Simulation summary

HSE06 run on Hf4Ru3Ir, (100) film, about 11 Å thick ({110} on the underlying cubic axes) finished: computed Eg = 0.00 eV
LDA run on Bi2Ni3Se2 (I2_13), neutral point defect V(Se), 28-site supercell finished: mean density of states in a window of roughly ±0.4 eV centred on EF = 0.453 states/eV per atom
PBEsol run on Sr₃Sc₄O₉ (R3, #146), mercury atom occupying a scandium lattice site (site 2 of 4), substituted fraction x = 1/8 finished: ΔE_sub = 9.35 eV
BEEF-vdW run on CaO3 (Aea2) finished: computed Eg = 2.75 eV
PBE0 run on SnCdO3 (Pnma) finished: computed largest gap near EF = 3.333 eV, computed electronic gap between occupied and empty levels = 3.333 eV [expt.: band gap 3.0 eV (powder)]
HSE06 run on Rb2PBr5, (100) film, about 12 Å thick (on the ordered crystal's own axes) finished: E_vac − E_VBM = 6.20 eV
HSE06 run on K3B6O10Cl (R3m), neutral O vacancy (site 1 of 3), 60-atom cell finished: computed largest gap near EF = 4.914 eV, computed electronic gap between occupied and empty levels = 4.914 eV
PBEsol run on ordered In0.125Ga0.875Sb (Pmm2), neutral point defect V(Sb) (site 6 of 6), 32 atoms per supercell, pure elements as reference finished: formation enthalpy = 2.76 eV
MS1 run on Ti4Mo (I4/m) (remark: doubtful: it includes the strain energy of another functional's geometry) finished: E_form = -0.03 eV atom⁻¹
PET-MAD-S 1.6 (machine-learned potential) run on Bi2MgSr2 (Cmc2_1), (100) surface plane, 7.3 Å thick film finished: surface energy γ = 0.77 J/m2
GAM run on ZnCd2Te3 (C2), (100) surface plane, 20.2 Å thick film finished: electron affinity (EA) = 3.96 eV
LDA run on InScLa (P4/nmm), (100) surface plane, 9.4 Å thick film (remark: doubtful: it includes the strain energy of another functional's geometry) finished: surface energy γ = 1.10 J/m2
vdW-DF-cx run on Ba3SiO5 (I4/mcm), point defect Nb(Si), sublattice concentration 1/4 finished: total spin moment ms of the cell = 1 μB, maximum local spin moment = 0.377 μB
LDA run on Sb6S4Te5 (Cm), sheet, 1 layer (remark: doubtful) finished: E_vac − E_VBM = 5.34 eV
HSE06 run on ordered Sc1.5Al1.5NO3 (C2/m) finished: cell length a = 10.25 Å, b-axis length = 5.924 Å, c lattice constant = 6.000 Å
mBEEF run on Pt4Co, (10-11) thin film, ~7 Å slab cut parallel to the {733} planes of the cubic parent structure finished: mean density of states in a window of roughly ±0.2 eV centred on EF = 1.338 states/eV per atom, spin polarisation of the electronic states near the Fermi level = -15.82 %, maximum local spin moment = 2.197 μB
r²SCAN+rVV10 run on Ni3CuAl2 (P4/mmm) (remark: doubtful: it includes the strain energy of another functional's geometry) finished: E_form = -0.47 eV atom⁻¹
HSEsol run on LiAgAl2S4 (I-4), As substituting for S, 1 in 16 finished: computed largest gap near EF = 1.786 eV, computed electronic gap between occupied and empty levels = 1.155 eV, total spin moment ms of the cell = 1 μB, maximum local spin moment = 0.354 μB
HSE06 run on TlCl (Fm-3m), (110) surface plane, 11.2 Å thick film finished: computed smallest direct gap = 3.015 eV [expt.: bulk TlCl (CsCl structure, Pm-3m): smallest direct gap 3.41 eV (4.2 K, X6+ to X6-)]
PBEsol run on ThSi2-type YSi2 (I4_1/amd), point defect Rh(Si), sublattice concentration 1/20 finished: ΔE_sub = -2.55 eV
MACE-MPA-0 (machine-learned potential) run on MnInF3 (C2/m), (100) surface plane, 10.8 Å thick film (remark: not the ground state) finished: surface energy γ = 0.21 J/m2
HSE06 run on AgPdPt2Mg4 (R-3m), neutral point defect Pd(Mg) (14-fold site), 32-site supercell finished: mean density of states in a window of roughly ±0.4 eV centred on EF = 0.266 states/eV per atom
PET-OMAD-S (machine-learned potential) run on ScMg11B4N12 (Cm), far configuration finished: energy change ΔE on forming the pair from isolated defects = 1.162 eV
r²SCAN run on MgTe (F-43m), point defect Cl(Te), sublattice concentration 1/16 finished: ΔE_sub = 1.01 eV